Computed values

| crystal | symmetry | case | functional | remark | result | lab value |
|---|---|---|---|---|---|---|
| YScInN3 | P3m1 | - | DFT-HSE06 | - | calculated max. energy gap near E_F 2.015 eV; calculated gap between the highest occupied and lowest unoccupied levels 2.015 eV | - |
| ordered AlSe0.75S0.25 | Cm | neutral Al_{S} center, simulation box of 32 atoms | PBE0@PBE | doubtful | calculated max. energy gap near E_F 1.109 eV | - |
| spinel cadmium chromite | - | Ga_{Cd} center, substituted fraction x = 1/4 | vdW-DF | doubtful: the moment doesn't fit the electron count, so bands are partly filled on this k-mesh | calculated max. energy gap near E_F 0.962 eV; calculated gap between the highest occupied and lowest unoccupied levels 0.000 eV | - |
| ZnS | P3m1 | Cl substituting for S (site 8 of 8), 12.5% Cl | HSE03 | - | calculated max. energy gap near E_F 1.253 eV; calculated gap between the highest occupied and lowest unoccupied levels 0.000 eV | undoped ZnS (phase not stated): band gap = 3.54 eV (298 K) |
| Mg4GeSiO8 | P3m1 | neutral O vacancy (site 4 of 4), 28-atom cell | HSE06@PBE | - | calculated max. energy gap near E_F 4.164 eV; calculated gap between the highest occupied and lowest unoccupied levels 4.164 eV | - |
| ordered Ga0.8Al0.2As | R3m | In_{Ga} center (site 1 of 4), substituted fraction x = 1/12 | PBE0@PBE | - | calculated max. energy gap near E_F 1.647 eV; calculated gap between the highest occupied and lowest unoccupied levels 1.647 eV | Ga0.8Al0.2As (alloy, F-43m): band gap = 1.76 eV (film, low temperature, -400 mV bias, photocurrent onset) |
| Pb2SnBr2I4 | P3m1 | neutral V_{I} center (site 2 of 4), simulation box of 36 atoms | PBE+D3(BJ) | - | calculated max. energy gap near E_F 1.325 eV; calculated gap between the highest occupied and lowest unoccupied levels 0.208 eV | - |
| Ba2SrO3 | P-3m1 | La substituting for Ba, 12.5% La | PBE+D3(BJ) | - | calculated max. energy gap near E_F 2.220 eV; calculated gap between the highest occupied and lowest unoccupied levels 0.000 eV | - |
| ScInYGaN4 | P2/m | - | BLYP | - | calculated max. energy gap near E_F 0.255 eV; calculated gap between the highest occupied and lowest unoccupied levels 0.255 eV | - |
| wurtzite boron nitride | - | - | PBE0 | - | calculated max. energy gap near E_F 7.324 eV; calculated gap between the highest occupied and lowest unoccupied levels 7.324 eV | BN (h-BN, P63/mmc): band gap = 5.9 eV (approximate) |
| potassium phosphide (K3P) | P6_3/mmc | - | DFT-PBE | - | calculated max. energy gap near E_F 0.453 eV; calculated gap between the highest occupied and lowest unoccupied levels 0.453 eV | - |
| tungsten diselenide (WSe2) | - | Bi_{W} center in a sheet, substituted fraction x = 1/12 | DFT (LDA) | - | calculated max. energy gap near E_F 0.432 eV; calculated gap between the highest occupied and lowest unoccupied levels 0.000 eV | - |
| WMo3Te8 | Imm2 | - | optB88-vdW | - | calculated max. energy gap near E_F 0.748 eV; calculated gap between the highest occupied and lowest unoccupied levels 0.748 eV | - |
| WSTe | P-6m2 | - | DFT-HSE06 | - | calculated max. energy gap near E_F 0.201 eV; calculated gap between the highest occupied and lowest unoccupied levels 0.201 eV | - |
| MnHfO3 | R3c | - | DFT-r2SCAN | - | calculated max. energy gap near E_F 2.777 eV; calculated gap between the highest occupied and lowest unoccupied levels 2.777 eV | - |
| ordered BaHf0.5Zr0.5O3 | Fm-3m | neutral V_{Hf} center, simulation box of 40 atoms | DFT-PBEsol | - | calculated max. energy gap near E_F 3.655 eV; calculated gap between the highest occupied and lowest unoccupied levels 0.000 eV | - |
| beta-gallium(II) sulfide | - | - | HSE06@PBE | - | calculated max. energy gap near E_F 2.244 eV; calculated gap between the highest occupied and lowest unoccupied levels 2.244 eV | band gap = 2.5 eV |
| ordered Ga0.8Al0.2P0.2As0.8 | Cm | Sb_{As} center (site 3 of 4), substituted fraction x = 1/12 | HSE06@PBE | - | calculated max. energy gap near E_F 1.032 eV; calculated gap between the highest occupied and lowest unoccupied levels 1.032 eV | - |
| AlScGaN3 | I4mm | - | mBJ | - | calculated max. energy gap near E_F 1.787 eV; calculated gap between the highest occupied and lowest unoccupied levels 1.787 eV | - |
| 2H-silicon carbide | P6_3mc | P_{C} center, substituted fraction x = 1/18 | DFT-PBE | - | calculated max. energy gap near E_F 2.106 eV; calculated gap between the highest occupied and lowest unoccupied levels 0.000 eV | undoped SiC (2H, P63mc): band gap = 3.3 eV (indirect) |
| Mg2LaTe3F | P-6m2 | neutral V_{La} center, biaxially strained by +1.6% in the (0001) plane (ordered-cell indices), supercell of 28 atoms | DFT-PBEsol | - | calculated max. energy gap near E_F 1.563 eV; calculated gap between the highest occupied and lowest unoccupied levels 0.000 eV | - |
| ordered Ge0.75Si0.25 | P-1 | - | DFT-PBEsol | - | calculated max. energy gap near E_F 0.282 eV; calculated gap between the highest occupied and lowest unoccupied levels 0.282 eV | - |
| ordered Sc0.75In0.25N | C2/m | Ga_{In} center, substituted fraction x = 1/4 | PBE0 | - | calculated max. energy gap near E_F 2.443 eV; calculated gap between the highest occupied and lowest unoccupied levels 2.443 eV | - |
| Sb2SSeI2 | P2_1/m | - | HSE06@PBE | - | calculated max. energy gap near E_F 2.008 eV; calculated gap between the highest occupied and lowest unoccupied levels 2.008 eV | - |
| sillimanite (Al2SiO5) | - | neutral V_{O} center (next to 1 Al and 1 Si), simulation box of 32 atoms | DFT-PBEsol | - | calculated max. energy gap near E_F 4.534 eV; calculated gap between the highest occupied and lowest unoccupied levels 4.534 eV | undoped Al2SiO5 (Pnma): band gap = 9.1 eV (single crystal, XPS valence edge plus core-level electron energy loss onset) |
| YSc2AlN4 | Pmmm | S_{N} center (next to 2 Al and 4 Sc), substituted fraction x = 1/16 | DFT-r2SCAN | - | calculated max. energy gap near E_F 0.507 eV; calculated gap between the highest occupied and lowest unoccupied levels 0.000 eV | - |
| ilmenite-type lithium metaarsenate | R-3 | neutral V_{Li} center, simulation box of 40 atoms | DFT-PBEsol | - | calculated max. energy gap near E_F 3.846 eV; calculated gap between the highest occupied and lowest unoccupied levels 0.000 eV | - |
| β-GaSe | P63/mmc | neutral Se vacancy, 32-atom cell | HSE06@PBE | doubtful | calculated max. energy gap near E_F 0.701 eV | undoped GaSe (P63/mmc): band gap = 2.0 eV |
| Sc2In3AlN6 | Pm | neutral V_{N} center (next to 2 Al, 3 In and 1 Sc), simulation box of 24 atoms | WC | - | calculated max. energy gap near E_F 0.885 eV; calculated gap between the highest occupied and lowest unoccupied levels 0.000 eV | - |
| ordered Hf0.5Zr0.5SiO4 | I-4m2 | neutral V_{O} center (site 1 of 2), simulation box of 36 atoms | HSE06@PBE | - | calculated max. energy gap near E_F 4.206 eV; calculated gap between the highest occupied and lowest unoccupied levels 4.206 eV | - |
| Ge7Si5 | P3m1 | Bi_{Si} center (site 4 of 5), substituted fraction x = 1/15 | HSE03 | - | calculated max. energy gap near E_F 0.290 eV; maximum local spin moment 0.054 μ_B | - |
| MoSeTe | - | sheet | HSE06@PBE | doubtful | calculated max. energy gap near E_F 0.518 eV; calculated gap between the highest occupied and lowest unoccupied levels 0.518 eV | - |